Computed values

h-BN by PBE0 → computed band gap 5.57 eV [experiment: band gap = 6.0 eV (hexagonal)]
FeSe (Cmme, #67), ε<sub>biax</sub> = +2.4% in the (001) plane, all other strains zero by LAK → computed band gap 0.43 eV
ordered Hf<sub>0.5</sub>Zr<sub>0.5</sub>O<sub>2</sub> (P-4m2, #115), ε<sub>biax</sub> = +3.6% in the (001) plane by HSE06@PBE → computed band gap 5.54 eV
SnGe4SeTe4 (Cm), -3% biaxial strain in the (100) plane by HSE06 (remark: doubtful) → computed band gap 0.42 eV
SnGeSe4 (P-3m1), +2.4% uniaxial strain along [0001] by rev-vdW-DF2 → computed band gap 0.00 eV
HfTeSe (P3m1, #156) by WC → computed band gap 0.00 eV
LiOsO<sub>3</sub> (R-3c, #167) by LDA → computed band gap 0.00 eV
BaCaRe<sub>2</sub>H<sub>18</sub> (P-3m1, #164) by HSE06 → computed band gap 4.67 eV
SbF<sub>3</sub> (Pnma, #62) by HSE06@PBE → computed band gap 6.24 eV [experiment: SbF3 (Ama2): optical gap = 4.3 eV (UV-vis-NIR absorption edge)]
ordered Hf<sub>0.25</sub>Ti<sub>0.75</sub>O<sub>2</sub> (Cmmm, #65), +1.5% strain along [010], no Poisson relaxation by PBE → computed band gap 1.89 eV
Al4Se3S (P3m1) by r²SCAN → computed band gap 1.45 eV
Mo<sub>2</sub>S<sub>2</sub>SeTe (P3m1, #156), ε<sub>biax</sub> = -2.4% in the (0001) plane by HSE06 → computed band gap 0.74 eV